r2SCAN meta-GGA predicts that Bi2 Sc3 Te1 [P-3m1] has a mean atomic volume of 26.6 Å3/atom.
DFT (PBEsol) gives MoCoNi3 [Cm] a mean atomic volume of 11.2 Å3/atom.
DFT (PBEsol) gives Cs1 Fr1 H2 Pt1 [P4/nmm] (superlattice period 4 + 4) a mean atomic volume of 25.4 Å3/atom.
PET-OMat-S (machine-learned potential) gives Hf1 P2 Rh2 [P-3m1] a mean atomic volume of 15.7 Å3/atom.
r2SCAN meta-GGA gives NiIn2 [I4/mcm] a mean atomic volume of 18.6 Å3/atom.
r²SCAN-L gives C4 La1 Y1 [P4/mmm] (superlattice period 1 + 1) a mean atomic volume of 15.5 Å3/atom.
r2SCAN meta-GGA predicts that Al1 Cu1 Pd2 [P4/mmm] (superlattice period 1 + 1) has a mean atomic volume of 13.6 Å3/atom.
HSE06 hybrid DFT predicts that Cr4BC [P4/mbm] (2 + 2 superlattice) has a mean atomic volume of 8.8 Å3/atom.
PET-OMat-S (machine-learned potential) gives Al1 Nb2 Ru4 Ti1 [P4/mmm] (superlattice period 1 + 1) a mean atomic volume of 15.2 Å3/atom.
r2SCAN meta-GGA predicts that CoSeS [Pmn21] has a mean atomic volume of 15.8 Å3/atom.
DFT (PBEsol) predicts that ordered ScZr1.5Ti1.5P2 [Pmm2] (superlattice period 1 + 1) has a mean atomic volume of 16.6 Å3/atom.
r2SCAN meta-GGA gives ZrTiMo2Mg2C2 [P3m1] (2 + 2 superlattice) a mean atomic volume of 15.7 Å3/atom.
PET-OMat-S (machine-learned potential) predicts that ordered Cd0.5Zn0.25Hg0.25S [Pc] (superlattice period 2 + 2) has a mean atomic volume of 24.7 Å3/atom.
SOGGA predicts that niobium monosulfide [P-6m2] has a mean atomic volume of 15.0 Å3/atom. Measurements on it find a volume of 15.55 Å³/atom (diffraction).
WC predicts that Cd1 Co1 Rh1 Ta1 [I-4m2] has a mean atomic volume of 14.7 Å3/atom.
r2SCAN meta-GGA predicts that TaMoIrRh [Pmmm] has a mean atomic volume of 15.1 Å3/atom.